DFT results

Ag2 Mg1 Si1 Te4(001) surface in I-42m by r2SCAN+rVV10 => surface energy 0.3 J/m2
NaLiMgGe in F-43m, No. 216 by r2SCAN+rVV10 => formation energy -0.3 eV/atom
Bi2Ga4O9 in Pbam by r²SCAN => volume 13 Å³/atom; vs experiment: volume = 12.27 Å³/atom (293 K, diffraction)
La$_{3}$FeO$_{6}$ in Cmc2$_{1}$, No. 36 by r2SCAN+U => volume 16 Å³/atom
Cu2ZnSiSe2S2 in C2 by HSE06 => calculated least direct gap 2.06 eV
Ti3MoAl2 in P-3m1 by r2SCAN, for the best-conducting or the mean polarisation (remark: above a zero of ε1 at 0.19 eV that is too damped to count) => energy of the lowest plasmon for the best-conducting or the mean polarisation 17.25 eV
BaSe3 in P-421m by vdW-DF-cx => formation energy -1.1 eV/atom
HfZrC in Imma, No. 74 by r²SCAN => bulk modulus 142 GPa
fcc yttrium by r²SCAN => spin polarisation of the current, negative for the minority spin 0.00 %, lowest plasma frequency of any direction 4.14 eV, highest plasma frequency of any direction 4.14 eV, resistivity times mean free path 10.6 10⁻¹⁶ Ω m², resistivity times mean free path, along the best axis 10.6 10⁻¹⁶ Ω m², resistivity times mean free path, along the worst axis 10.6 10⁻¹⁶ Ω m²
ordered Mg$_{0.9375}$Cd$_{0.0625}$ in P-6m2, No. 187 by r²SCAN => formation energy 0.0 eV/atom
Y2Zn17 in R-3m, gap: HSE06, wavelength: 248, period: 100, width: 30, height: 150 by Meep, on PBEsol => wire-grid extinction ratio at 248 nm 21.4 dB, wire-grid transmittance at 248 nm 58 %
CeOs$_{4}$B$_{4}$ in P4$_{2}$/n, No. 86 by Boltzmann equation in r2SCAN => share of the lattice thermal conductivity that is tunnelling between modes at 300 K by the Boltzmann equation in r2SCAN 0.93 %, mean width of the phonons, as a share of their frequency, in r2SCAN at 300 K 0.7 %
Li$_{2}$SrZn$_{2}$Si$_{2}$ in R-3m, No. 166 by r²SCAN => density 3.63 g/cm³, energy above competing phases -13 meV/atom, cohesive energy 2.88 eV/atom, states at Fermi level 0.21 per eV per atom
Y3Pd2 in R-3 by r2SCAN+rVV10 => bulk modulus 73 GPa
Cu$_{2}$BeGeTe$_{4}$ in I-4, No. 82, temperature: 300, mass of: Be, mass: 65.4 by Boltzmann equation in r2SCAN, with Be's mass set to 65.4 => share of the lattice thermal conductivity that is tunnelling between modes at 300 K by the Boltzmann equation in r2SCAN, with one element's mass changed 0.66 %, share of the heat-carrying phonons' scattering that is by four-phonon collisions at 300 K by the Boltzmann equation in r2SCAN, with one element's mass changed 12.2 %, free path beyond which half of the heat is carried at 300 K by the Boltzmann equation in r2SCAN, with one element's mass changed 145.8 nm, lattice thermal conductivity along a at 300 K by the Boltzmann equation in r2SCAN, with one element's mass changed 11.43 W/(m K), lattice thermal conductivity along b at 300 K by the Boltzmann equation in r2SCAN, with one element's mass changed 11.43 W/(m K), lattice thermal conductivity along c at 300 K by the Boltzmann equation in r2SCAN, with one element's mass changed 10.71 W/(m K)
spinel cobalt(II) chromite by r2SCAN+U, at 300 K with vibrations => volume at 300 K with vibrations by r2SCAN+U 10.50 Å³ per atom; vs experiment: volume = 10.34 Å³/atom (diffraction)
Mn2Ge3O8 in C2/m, temperature: 300 by Boltzmann equation in the hybrid HSE06 => mean width of the phonons, as a share of their frequency, at 300 K by the Boltzmann equation in HSE06 1.78 %, share of the lattice thermal conductivity that is tunnelling between modes at 300 K by the Boltzmann equation in HSE06 3.99 %
ScZrN$_{2}$ in P4/mmm, No. 123 by r²SCAN => bulk modulus 242 GPa
YCu3O2(SeO3)2Cl in Pmmn by r2SCAN+U => calculated Kane energy of the transition across the least direct gap 0.00 eV, calculated height of the onset of absorption above the band gap 0.51 eV, birefringence at 589 nm 0.084, refractive index at 589 nm 2.24
LiSbS in P4/nmm, (100) surface by r2SCAN+rVV10 => surface energy 0.4 J/m2
Hf$_{3}$MnPt$_{12}$ in P4/mmm, No. 123 by r²SCAN => shear modulus 102 GPa, Young's modulus 269 GPa
La$_{2}$B$_{4}$O$_{9}$ in P-1, No. 2 by HSE06 => calculated least direct gap 6.92 eV, calculated band gap with spin-orbit coupling 6.91 eV, density 5.00 g/cm³, energy above competing phases 5 meV/atom
scheelite-type barium tungsten oxide by r2SCANh => calculated least direct gap 6.22 eV, density 6.36 g/cm³, energy above competing phases -92 meV/atom; vs experiment: density = 6.4 g/cm³ (tetragonal)
K$_{4}$ZnBi$_{2}$ in C222$_{1}$, No. 20 by r²SCAN => density 3.70 g/cm³, energy above competing phases -30 meV/atom, cohesive energy 1.84 eV/atom